Compound	Symmetry	Functional	ΔHf [eV/atom]	experimental value
cobalt aluminide	P213	r²SCAN	-0.34	CoAl (CsCl type, Pm-3m): formation enthalpy = -26.4 kcal/mol
CsSe4S5	P-1	r2SCAN+rVV10	-0.20	-
Ba4Ge3O10	C2/c	r²SCAN	-2.55	-
corundum-type In2O3	R-3c	HSE06	-1.61	formation enthalpy = -925.92 kJ/mol (α, 298 K)
chromium niobate	Cmmm	r2SCAN+U	-2.73	-
Zr2Ga4Sc3NaN10	R3m	r²SCAN	-1.36	-
1T-titanium diselenide	-	r2SCAN+D4	-1.31	-
Co2BeAl	Fm-3m	r²SCAN	-0.32	-
Sn7Ti8InF48	Cmmm	r²SCAN	-3.17	-
La2BaSi28N40	P1	r²SCAN	-1.29	-
Ga6ScY16GdO36	Cm	r²SCAN	-3.43	-
PtSrO3	Pnma	r²SCAN	-1.67	-
GaBaAsO	Cmcm	r2SCAN+rVV10	-1.69	-
Co7Li16Cs16BO32	P1	r2SCAN+U	-1.66	-
Hf15CaC8N8	Pm	LDA	-1.58	-
Ir2ReMo	Cmcm	r²SCAN	-0.36	-
magnesia	-	r2SCAN+rVV10	-3.03	formation enthalpy = -143.9 kcal/mol, or -3.12 eV/atom (rock salt)
Zn4CuNi3	Pmm2	r²SCAN	-0.20	-
SnSr3Se3S	R3m	r2SCAN+rVV10	-1.92	-
vanadium diantimonide	I4/mcm	PBEsol	-0.13	-
Sn8Ge23TcTe32	Cm	r2SCAN+rVV10	-0.06	-
Ni2WV3N	Fd-3m	r²SCAN	-0.50	-
Ba2InAsTe2	Pnma	r2SCAN+rVV10	-1.42	-
platinum monogermanide	P63/mmc	revTPSS	-0.41	PtGe (Pnma): formation enthalpy = -90.79 kJ/mol (direct synthesis calorimetry)